{"formula": "cubic barium yttrium tantalate", "xc": "DFT-PBEsol", "formation energy [eV/atom]": -3.3}
{"formula": "hexagonal CdSc2PbO6", "sg": "#187", "xc": "MACE-MPA-0 (machine-learned potential)", "formation energy [eV/atom]": -2.1}
{"formula": "Pb2OS", "sg": "P-4m2", "xc": "DFT (LDA)", "formation energy [eV/atom]": -0.7}
{"formula": "rhombohedral perovskite potassium niobate", "xc": "DFT (LDA)", "formation energy [eV/atom]": -3.0, "lab value": "KNbO3 (orthorhombic perovskite, Amm2): formation enthalpy -1336 kJ/mol (powder, 298 K, oxide melt solution calorimetry with thermochemical cycle)"}
{"formula": "rhombohedral Li2BiNbS6", "sg": "#146", "xc": "DFT-PBE", "formation energy [eV/atom]": -0.6}
{"formula": "trigonal Ga2Cu", "sg": "#164", "xc": "PET-OMat-S (machine-learned potential)", "formation energy [eV/atom]": 0.0}
{"formula": "tetragonal LiNi2O2F", "sg": "#129", "xc": "PBE+U", "formation energy [eV/atom]": -1.9}
{"formula": "trigonal Hg2MgHfSe4", "sg": "#164", "xc": "DFT-PBEsol", "formation energy [eV/atom]": -0.6}
{"formula": "trigonal TaNbTe4", "sg": "#164", "xc": "PBE+D3(BJ)", "formation energy [eV/atom]": -0.4}
{"formula": "orthorhombic Fe2PtNi", "sg": "#47", "xc": "DFT-r2SCAN", "formation energy [eV/atom]": -0.2}
{"formula": "tetragonal Ga2AlAs2Bi", "sg": "#119", "xc": "PET-MAD-S 1.6 (machine-learned potential)", "formation energy [eV/atom]": -0.3}
{"formula": "rhombohedral MgPbS2", "sg": "#160", "xc": "PET-MAD-S 1.6 (machine-learned potential)", "formation energy [eV/atom]": -1.0}